DFT results

Crystal; Symmetry; System; Method; Remark; Result; observed
Pb3HfNb2O9; Cmmm; +2.4% biaxial strain in the (001) plane, other dimensions held; DFT (PBE); -; "mean density of states in a window of roughly ±0.4 eV centred on EF 0.316 states/eV per atom; avg. in-plane stress (+ = tension) 8.318 GPa"; -
FeNi3GaAl3; No. 99; -; DFT-LDA; -; mean density of states in a window of roughly ±0.2 eV centred on EF 0.553 states/eV per atom; -
HfZrN2; Pmma; -; DFT (PBEsol); -; volume per atom 12 A^3/atom; -
W3VS7Se; No. 156; +2.4% biaxial strain in (0001), no Poisson relaxation; PBE+D3(BJ); -; net magnetization 0.1 μB/atom; -
Sc3NSe3; No. 189; ε = +3% along [11-20], all other strain components zero; DFT-LDA; -; theoretical band gap 0.0 eV; -
SrAu5; P6/mmm; -0.75% uniaxial strain along [0001]; DFT (PBE); -; theoretical band gap 0.0 eV; -
cubic Ag2O; -; -; hybrid DFT (HSE06); -; theoretical band gap 1.2 eV; band gap = 1.46 eV
Ca3LaGe8; No. 115; -; DFT (r2SCAN); -; volume per atom 24 A^3/atom; -
K2Au2GeSe4; No. 70; -; SevenNet-l3i5+D3(BJ) (machine-learned potential); -; lowest zone-centre optic mode frequency (negative when imaginary) 18.68 cm⁻¹; -
Ga2TiO5; No. 15; +1.6% strain applied along the [010] axis; optB88-vdW; -; volume per atom 11 A^3/atom; -
W2MoSi6; No. 21; -3.6% (010) biaxial strain; DFT (PBEsol); -; theoretical band gap 0.0 eV; -
Co2Ni3Si10; Immm; -; DFT (r2SCAN); -; volume per atom 13 A^3/atom; -
FeRuCo6Si8; No. 146; -; DFT (PBE); doubtful: it includes the strain energy of another functional's geometry; E_form -0.5 eV per atom; -
LaBiAl2O6; R32; -; revPBE; -; harmonic average of the effective mass of holes over crystal directions 1.765 m_0; -
KLaTi2O6; No. 121; -; DFT (PBEsol); -; E_form -3.1 eV per atom; -
ScZrRu3Ni3; No. 115; -0.8% strain applied along the [110] axis; PET-OMat-S (machine-learned potential); -; volume per atom 14 A^3/atom; -
HfTi3Si2Ge2; Pmmm; -; DFT (r2SCAN); -; "volumetric mass density 6.775 g/cc; average nearest-neighbour interatomic distance 2.630 Å; a-axis lattice constant 3.718 Å; lattice parameter b 4.581 Å; unit-cell edge length c 7.532 Å; mean bond length between the Hf site and its 12 nearest neighbours 2.876 Å"; -
CuAu-ordered In0.5Ga0.5Sb; -; ε = +1.6% along [100], all other strain components zero; DFT (PBEsol); without LO-TO splitting; highest Γ-point phonon frequency 200 cm⁻¹; -
wurtzite GaN; P63mc; -1.5% biaxial strain in the (0001) plane; Tersoff (force field); -; "strain-induced change in total energy 6.886 meV atom⁻¹; avg. in-plane stress (+ = tension) -6.575 GPa"; -
ordered LiCl0.5Br0.5; No. 156; +1% (0001) biaxial strain; GW (G₀W₀@PBEsol); -; theoretical band gap 7.8 eV; -
Y2GaAs3; No. 187; -; PET-MAD-S 1.6 (machine-learned potential); -; volume per atom 23 A^3/atom; -
ScInGaN3; No. 44; -1.2% (001) biaxial strain; DFT (PBEsol); -; theoretical band gap 1.1 eV; -
ZrO2; P42/nmc; +3.6% biaxial strain in the (001) plane; DFT (PBEsol); without LO-TO splitting; highest Γ-point phonon frequency 618 cm⁻¹; unstrained ZrO2 (tetragonal, P42/nmc): highest zone-centre phonon = 648 cm⁻¹ (powder, Raman spectroscopy)
Ba2SnPbO6; No. 123; pressure: 10 GPa; DFT-LDA; -; theoretical band gap 0.0 eV; -
ordered Mg0.5Zn0.5O; No. 166; +1% (0001) biaxial strain; DFT (PBE); doubtful; harmonic average of the effective mass of holes over crystal directions 1.127 m_0; -
Sn3TeSe5; No. 157; -; PET-MAD-S 1.6 (machine-learned potential); without LO-TO splitting; highest Γ-point phonon frequency 241 cm⁻¹; -
L10 PtZn; No. 123; -2.4% (001) biaxial strain; MACE-MPA-0 (machine-learned potential); -; volume per atom 14 A^3/atom; unstrained PtZn (P4/mmm): volume = 14.40 Å³/atom (diffraction)
Y2ScAlN4; P2/m; -; PET-MAD-S 1.6 (machine-learned potential); -; "G_VRH 111.0 GPa; Hill-averaged Young's modulus 274.9 GPa; ν_VRH 0.238; longitudinal wave velocity of the polycrystalline aggregate 7.905 km s⁻¹; vt (polycrystal) 4.637 km s⁻¹; θD^el 663.2 K"; -
Ti3MoAl8; Imm2; -3% uniaxial strain along [100]; DFT (PBEsol); -; volume per atom 15 A^3/atom; -
alpha-Zn3P2; P42/nmc; -; DFT (PBE); -; volume per atom 19 A^3/atom; volume = 18.59 Å³/atom (diffraction)
kalsilite (KAlSiO4); P63; -1% biaxial strain in the (0001) plane; DFT (PBE); -; theoretical lowest direct bandgap 4.824 eV; -
VHfZrNbO8; I-4; -; AM05; doubtful: it includes the strain energy of another functional's geometry; E_form -2.9 eV per atom; -